Computed values

[WC] La1 Mg1 [No. 129] (remark: doubtful): mean carrier speed at the Fermi energy = 3.675 10⁵ m/s
[DFT-r2SCAN] CuO [F-43m]: density of states N(E) averaged over approximately E_F ± 0.2 eV = 1.158 states/eV per atom, mean carrier speed at the Fermi energy = 2.869 10⁵ m/s
[PET-OMat-S (machine-learned potential)] Al2 As1 In2 Sb3 [No. 25]: E_form = -0.2 eV/atom
[DFT-r2SCAN] 2H-BaNiO₃ [No. 194], +3% biaxial strain in the (0001) plane: ε_∞ (isotropic average) = 5.356, long-wavelength refractive index n_∞ averaged over polarisation directions = 2.314
[DFT-PBEsol] Ca1 Cs1 H4 K1 [No. 107]: computed smallest valence-to-conduction band gap at the same k-point = 2.922 eV
[DFT-HSE06] S1 Zr2 [No. 194] (remark: without LO-TO splitting): ω_max(Γ) = 330 cm-1
[DFT-HSE06] As2 Bi4 S1 Se3 [No. 8]: computed energy band gap = 0.6 eV
[DFT-r2SCAN] Ge1 La2 Mg1 O6 [No. 148], at 10 GPa: minimum optical phonon frequency ω_min at the Γ point (imaginary modes negative) = 45.42 cm-1
[HSE06+D3(BJ)] CdI2-type TiTe₂, +1.5% uniaxial strain along [1-100]: computed energy band gap = 0.0 eV; vs experimental value: unstrained TiTe2 (P-3m1): band gap = 0 eV (metallic, no gap)
[DFT-r2SCAN] MgCu3B [Pm-3m]: atomic volume = 12 Å^3/atom
[PET-OMAD-S+D3(BJ) (machine-learned potential)] Ga2 Li1 Na1 Te4 [No. 82]: E_form = -0.5 eV/atom
[DFT-HSE06] CsCl-type RuAl, +1.5% biaxial strain in the (110) plane, other dimensions held: density of states N(E) averaged over approximately E_F ± 0.2 eV = 0.646 states/eV per atom, mean carrier speed at the Fermi energy = 6.562 10⁵ m/s, ΔE vs. the undeformed cell = 9.508 meV per atom, average in-plane stress (tensile positive) = 7.403 GPa
[HSE06+D3(BJ)] In4Se3S3 [Cm] (remark: doubtful): electron band mass = 0.38 m_e
[PET-OMAD-S (machine-learned potential)] CuAu4Sn [C2/m]: G_VRH = 21.15 GPa, Hill-averaged Young's modulus = 60.07 GPa, Hill-averaged Poisson ratio = 0.420, v_L (polycrystal) = 3.124 km s⁻¹, v_t (polycrystal) = 1.160 km s⁻¹, Θ_D (elastic) = 152.2 K
[PET-OMat-S (machine-learned potential)] SrMgSb [I4/mmm], on the lattice of CaMgSb (remark: without LO-TO splitting): ω_max(Γ) = 250 cm-1
[AM05] Al2 O3 S5 W2 [No. 1]: atomic volume = 16 Å^3/atom
[DFT (LDA)] Ag3 Na1 S4 Zr1 [No. 215]: E_form = -0.8 eV/atom
[DFT-PBEsol] Ba4MgTe5 [R-3m]: static ε_r = 15
[DFT-PBEsol] Al1 In1 N1 Sb1 [No. 160]: atomic volume = 19 Å^3/atom
[DFT-PBEsol] ordered Mg₀.₅Cd₀.₅O [No. 160] (remark: doubtful): ε_∞ (isotropic average) = 4.782, long-wavelength refractive index n_∞ averaged over polarisation directions = 2.187
[DFT-HSE06] Ag2 Au1 In1 [No. 139]: E_form = -0.1 eV/atom
[DFT-HSE06] Ni2 Pt7 [No. 162], +1.6% biaxial strain in the (11-20) plane: atomic volume = 15 Å^3/atom
[PET-OMat-S (machine-learned potential)] Fe2 Ni1 Ru5 [No. 139]: atomic volume = 13 Å^3/atom
[DFT-r2SCAN] Ir3 Rh1 Sr2 [No. 166]: atomic volume = 19 Å^3/atom